DFT results

cupric oxide (CuO) (P6<sub>2</sub>22, hexagonal) | PBE | calculated E<sub>g</sub>: 0.0 eV
monoclinic PdTl2I4Br2 (P21/c) | r²SCAN+rVV10 | calculated E<sub>g</sub>: 0.4 eV
Ti<sub>2</sub>Fe<sub>4</sub>Zn (P6/mmm, hexagonal) | r2SCAN | calculated E<sub>g</sub>: 0.0 eV
RbLaF<sub>4</sub> (I4<sub>1</sub>/amd, tetragonal) | HSE06 | calculated E<sub>g</sub>: 9.0 eV
Li<sub>10</sub>Fe<sub>5</sub>Cr<sub>7</sub>O<sub>26</sub> (P1, triclinic) | r²SCAN+U | calculated E<sub>g</sub>: 0.0 eV
Ni<sub>5</sub>U<sub>2</sub>O<sub>12</sub> (R-3, rhombohedral) | HSE06 | calculated E<sub>g</sub>: 0.0 eV
betaII-lithium orthovanadate | HSE06 | calculated E<sub>g</sub>: 5.7 eV [expt.: optical gap = 3.87 eV (single crystal, UV-visible transmission edge)]
Cr<sub>2</sub>Te<sub>4</sub>O<sub>11</sub> (P2<sub>1</sub>/c, monoclinic) | r²SCAN+U | calculated E<sub>g</sub>: 2.7 eV
Li5MoAs3 (P-1) | r2SCAN | calculated E<sub>g</sub>: 0.0 eV
Lu<sub>3</sub>TaO<sub>7</sub> (P2<sub>1</sub>/c, monoclinic) | r²SCANh | calculated E<sub>g</sub>: 5.0 eV
Cs<sub>2</sub>HfSe<sub>3</sub> (C2/m, monoclinic) | PBE | calculated E<sub>g</sub>: 1.7 eV
KPt<sub>3</sub>Br<sub>7</sub> (R3, rhombohedral) | HSE06 | calculated E<sub>g</sub>: 2.6 eV
RbCuF3 (C2221) | r2SCAN | calculated E<sub>g</sub>: 1.4 eV
Li<sub>3</sub>Ni<sub>2</sub>O<sub>2</sub>F<sub>3</sub> (I4/mmm, tetragonal) | B3LYP | calculated E<sub>g</sub>: 4.5 eV
BaSrThO4 (Cmc21) | an optimally tuned hybrid with spin-orbit coupling | calculated E<sub>g</sub>: 5.2 eV
BaAg2PbS3 (R-3m) | HSE06 | calculated E<sub>g</sub>: 1.4 eV